First-principles data

DFT (r2SCAN) predicts that Cu2ZnSiO4 (#12) has a ΔEf of -1.6 eV atom⁻¹.
DFT (r2SCAN) predicts that CuAl2-type Ta2Ni ((001) biaxial strain, ε = -1.5%) has a N(E) within ~0.2 eV of EF of 0.899 states/eV per atom, a ΔE vs. the undeformed cell of 10.55 meV/atom and a direction-averaged in-plane stress σip (positive for tension) of -7.344 GPa.
Experiment gives Cs2NaInF6 (Fm-3m) a volume of 17.65 Å³/atom (diffraction). hybrid DFT (HSE06) predicts that Cs2NaInF6 (Fm-3m) has a volume per atom of 18 A^3/atom.
PET-MAD-S 1.6 (machine-learned potential) predicts that AuCu2Al (#47) has a lowest optical-branch frequency at the BZ center (negative for an imaginary mode) of 127.8 cm^-1.
WC gives MgZnGeSe4 (I-4) (remark: doubtful) a direction-averaged hole mass mh (harmonic mean) of 0.557 m₀.
hybrid DFT (HSE06) gives Ba6S5Te (C2/m) (+2.25% shear strain between [001] and [010]) a calculated smallest valence-to-conduction band gap at the same k-point of 2.936 eV.
hybrid DFT (HSE06) predicts that Hf4AuZn (Cmmm) has a lowest optical-branch frequency at the BZ center (negative for an imaginary mode) of 62.91 cm^-1.
DFT-LDA predicts that CuRh2Zn (#119) has a volume per atom of 13 A^3/atom.